In the lab, MoS2 (2H monolayer, P63/mmc) shows an ionisation energy of 6.02 eV (monolayer, UPS). Within HSE06, a 2D slab of 3R-molybdenum disulfide in R3m (N = 2 layers) (remark: doubtful) is found to have an ionization potential of 5.86 eV.
Within PBEsol, the (100) facet of Ti3Nb intermetallic in I4/mmm (film thickness 8.0 Å) is found to have a density of states within about 0.2 eV of the Fermi level of 1.961 states/eV per atom.
In experiments on SbSeBr (Pnma), the band gap is 1.92 eV (single crystal, photoconductivity spectrum). antimony selenobromide in Pnma was studied in HSE06@PBE, where its theoretical widest gap near the Fermi level equals 1.910 eV and its theoretical gap between filled and empty levels equals 1.910 eV.
Within PBEsol, the (11-20) surface of MnNiSeTe in P3m1 (7.8 Å film) (remark: doubtful) is found to have a density of states within about 0.2 eV of the Fermi level of 0.549 states/eV per atom, a spin polarisation near the Fermi level of 44.42 % and a largest spin moment on one atom of 4.092 μB.